First-principles data

| Crystal | Space group | Case | Functional | Remark | Result | lab value |
|---|---|---|---|---|---|---|
| WCd₂MgO₆ | #146 | +1.5% shear, axes [0001] and [112̄0] | PBEsol | - | energy relative to the unstrained cell 0.532 meV/atom; shear stress 0.983 GPa | - |
| ordered Mg₀.₈Cd₀.₂Te | #119 | - | r2SCAN | - | mean electron effective mass 0.19 electron masses | - |
| TiCu₃LiS₄ | #215 | - | HLE17 | - | computed band gap 1.75 eV | band gap 2.23 eV (powder, diffuse reflectance) |
| GaIrHfMg | #216 | - | PBEsol+D3(BJ)-ATM | - | mean electron effective mass 1.45 electron masses | - |
| YCrF6 | R-3 | -4.5% biaxial strain in the (0001) plane | HSE06 | - | net magnetic moment 0.38 μB per atom | - |
| Ti4CoSi | I422 | - | LAK | doubtful: it includes the strain energy of another functional's geometry | formation energy -0.31 eV per atom | - |
| InPt₂Fe | #123 | - | PBEsol+SOC | not the ground state | net magnetic moment 0.83 μB per atom | - |
| Hg₃Cd₃Se₂TeS₃ | #8 | - | PET-OMAD-S (machine-learned potential) | - | shear modulus (Hill average) 14.06 GPa; Young's modulus (Hill average) 38.68 GPa; highest zone-centre vibration of the computed cell 267.9 cm⁻¹; energy of mixing from Cd3Hg3Se2Te4 and Cd3Hg3Se2S4 in the Cm structure 15.87 meV/atom; Poisson's ratio (Hill average) 0.375; longitudinal speed of sound in a polycrystal 3.261 km/s | - |
| Al₄Mn₄SiGe₃ | #107 | - | r2SCAN | - | net magnetic moment 0.77 μB per atom | - |
| ordered Hf₀.₅Ti₀.₅S₂ | #15 | - | rVV10 | - | bulk modulus 41 GPa | - |
| GaCo₂Ru | #225 | - | PET-OMat-S (machine-learned potential) | - | formation energy 0.02 eV per atom | - |
| GaAl₃As₃Bi | #160 | - | GFN1-xTB (tight binding) | - | volume 25.7 Å³ per atom | - |
| lead monoxide | #62 | biaxial ε∥ = -1%, (100) plane | rVV10 | - | volume 19.3 Å³ per atom | unstrained PbO (P4/nmm): volume 19.64 Å³/atom (2 K, diffraction) |
| calcium hafnate | #63 | - | r2SCAN | - | volume 12.4 Å³ per atom | - |
| hexagonal lithium zinc antimonide | #186 | - | r2SCAN | - | density 5.321 g/cm³; mean distance to the nearest neighbour 2.727 Å; lattice constant a 4.417 Å; lattice constant c 7.169 Å; mean distance from the Zn site to its 7 nearest neighbours 2.746 Å | density 5.222 g/cm³ (GaGeLi type), a = 4.431, c = 7.157 Å (GaGeLi type, diffractometer) |
| ordered Mg₀.₂Zn₀.₈Se | #160 | - | PBEsol | - | hole mass (harmonic mean over directions) 0.273 m_e | - |